Computed values

| Compound | Symmetry | Case | experimental value | Functional | Remark | Result |
|---|---|---|---|---|---|---|
| hexagonal PrHg2 intermetallic | P6/mmm, no. 191 | +3.6% [1-100]/[0001] shear strain | - | PBE | not the ground state | N(E) within ~0.2 eV of E_F 1.913 states/eV per atom; Fermi velocity averaged over the Fermi surface 1.574 10⁵ m/s; spin polarization around the Fermi energy 78.82 %; largest atomic spin magnetic moment 2.255 μ_B; strain energy 1.612 meV per atom; tangential stress 0.584 GPa |
| IrCo2Si6 | P-3m1 | at 5 GPa | - | PBE | - | atomic volume 13 Å³ per atom |
| cubic O4SiZr | F-43m, no. 216 | in the GeSiO4 lattice | unstrained O4SiZr (amorphous): band gap = 6.0 eV | PBE | - | calculated bandgap 5.1 eV |
| trigonal Mo2WO9 (molybdenum tungsten oxide) | P-3m1, no. 164 | - | - | LDA | doubtful: the gap is so narrow that the bands may be crossed or inverted | calculated lowest direct bandgap 0.265 eV |
| stannite Cu2MnS4Sn | - | (100)-plane biaxial strain: +1.5% | unstrained Cu2MnS4Sn (I-42m): saturation moment per atom = 0.5875 μB (in a saturating field, 1.4 K, vibrating-sample magnetometry) | WC | - | net spin moment 0.6 μ_B/atom |
| beta-Mg2P2O7 | C2/m | - | volume = 10.69 Å³/atom (diffraction) | PBEsol | - | atomic volume 11 Å³ per atom |
| rhombohedral ordered Sn0.5Ge0.5Se | R-3m, no. 166 | +5.4% [11-20]/[1-100] shear strain | - | PBE | - | average nearest-neighbor distance ⟨d_NN⟩ 2.848 Å; shortest Sn–X distance (X in the first shell) 2.956 Å; distance from tin to the furthest atom in its first coordination sphere 3.041 Å |
| orthorhombic La3Ni8Si6 (lanthanum nickel silicide) | Fmmm, no. 69 | - | - | PBE | - | formation energy -0.7 eV atom⁻¹ |
| monoclinic Al2As2InP | Cm, no. 8 | - | - | GW (G₀W₀@PBE) | - | calculated lowest direct bandgap 1.905 eV |
| hexagonal TiCoSi (titanium cobalt silicide) | P-62m, no. 189 | -1% [1-100] uniaxial strain | - | PBE | - | atomic volume 13 Å³ per atom |
| orthorhombic AlBN2 | Pmm2, no. 25 | under an applied pressure of 4 GPa | - | GLLB-SC | doubtful | hole conductivity effective mass (directional harmonic mean) 1.140 m_0 |
| Ga3AlN4 | Cm | - | - | SevenNet-0 (machine-learned potential) | - | formation energy -0.8 eV atom⁻¹ |